Calculated properties

rock-salt LuTe (Fm-3m, no. 225); PBE+D3(BJ); V/N: 27 A^3/atom; vs measured: volume 26.48 Å³/atom (diffraction)
monoclinic In2O3 (C2/m, no. 12); r2SCAN+D4 (remark: doubtful); hole conductivity effective mass (directional harmonic mean): 3.690 m₀
GeSb2S4 (R3m), at 1.5 GPa; r2SCAN+rVV10; V/N: 22 A^3/atom
rhombohedral Hf2Ti2MoN5 (R3m, no. 160); SevenNet-0 (machine-learned potential) (remark: without LO-TO splitting); ω_max(Γ): 539 cm^-1
Ti2N2ClBr (Pmm2), +1.5% biaxial strain in the (001) plane, other dimensions held; PBE+D3(BJ); calculated direct gap Eg,dir: 0.532 eV
rhombohedral CaTiO3 (R-3, no. 148); HSE06; calculated direct gap Eg,dir: 5.427 eV; vs measured: CaTiO3 (orthorhombic perovskite, Pnma): smallest direct gap 3.5 eV (Gamma-Gamma, approximate)
rhombohedral BeZnS2 (R3m, no. 160), (0001) biaxial strain, ε = +2%; HSE06+D3(BJ); calculated bandgap: 4.0 eV
rhombohedral TaW2Fe9 (R-3m, no. 166); PBE; formation energy from the elements: 0.0 eV per atom
orthorhombic Na2ClBr (Amm2, no. 38); AM05; V/N: 27 A^3/atom
rhombohedral Bi2Se3, at p = 6 GPa; GFN1-xTB (tight binding); softest optical mode frequency at q = 0 (negative if unstable): 52.83 cm^-1
tetragonal Cu2GePSb (P4mm, no. 99); PBE; calculated density: 5.884 g/cm^3; average nearest-neighbour interatomic distance: 2.542 Å; a-axis length: 3.600 Å; c-axis lattice parameter: 7.673 Å; avg. NN distance at the Sb site (5 neighbors): 2.812 Å
trigonal PbGe2Se3 (P-3m1, no. 164), (0001) biaxial strain, ε = -0.8%; PBE; strain perpendicular to the (0001) plane: 0.668 %
β-Si3N4 (P63/m), -0.75% biaxial strain in the (0001) plane; PBE; strain perpendicular to the (0001) plane: 0.315 %
orthorhombic CoNi2Si6 (Cmmm, no. 65); LDA (remark: doubtful); density of electronic states g(E) within roughly 0.4 eV on either side of the Fermi level: 0.155 states/eV per atom
Li2Be2GeS (P4mm); RPBE; hole conductivity effective mass (directional harmonic mean): 0.474 m₀
Au2Pb (Fd-3m), +2.4% biaxial strain in the (110) plane; PBEsol (remark: doubtful); ΔE vs. the undeformed cell: 9.375 meV per atom
trigonal Si3C2Ge (P3m1, no. 156); GFN1-xTB (tight binding); V/N: 15 A^3/atom
tetragonal InPS4 (I-4, no. 82), (100) biaxial strain, ε = -1.5%; r2SCAN; c-axis lattice parameter: 8.911 Å; calculated density: 3.099 g/cm^3; average nearest-neighbour interatomic distance: 2.122 Å; minimum first-shell distance around S: 2.046 Å; distance from S to its farthest first-shell neighbor: 2.049 Å; strain perpendicular to the (100) plane: 1.070 %; vs measured: unstrained InPS4 (tetragonal, I-4): c = 9.02 Å, density 3.177 g/cm³ (calculated from X-ray cell)
Nb2Se5 (I4/mmm); SevenNet-0 (machine-learned potential) (remark: without LO-TO splitting); ω_max(Γ): 311 cm^-1
Ge2SeTe, freestanding sheet, in-plane εxx = εyy = +2%; r2SCAN+rVV10; hole conductivity effective mass (directional harmonic mean): 0.220 m₀; ΔE vs. the undeformed cell: 5.738 meV per atom; average in-plane stress (tensile positive): 2.142 N/m
HfTiTaN3 (P-3m1), +1.5% biaxial strain in the (0001) plane, other dimensions held; r2SCAN; density of electronic states g(E) within roughly 0.4 eV on either side of the Fermi level: 0.381 states/eV per atom
cubic Y3TlZnP4 (P-43m, no. 215); BLYP; hole conductivity effective mass (directional harmonic mean): 0.873 m₀
cubic Cs3LuBr6 (Fm-3m, no. 225), at p = 0.5 GPa; RPBE (remark: doubtful); hole conductivity effective mass (directional harmonic mean): 2.696 m₀
ilmenite-type NaNbO3 (R-3, no. 148); PBEsol; energy per atom referenced to the Pm-3m structure: -27.70 meV per atom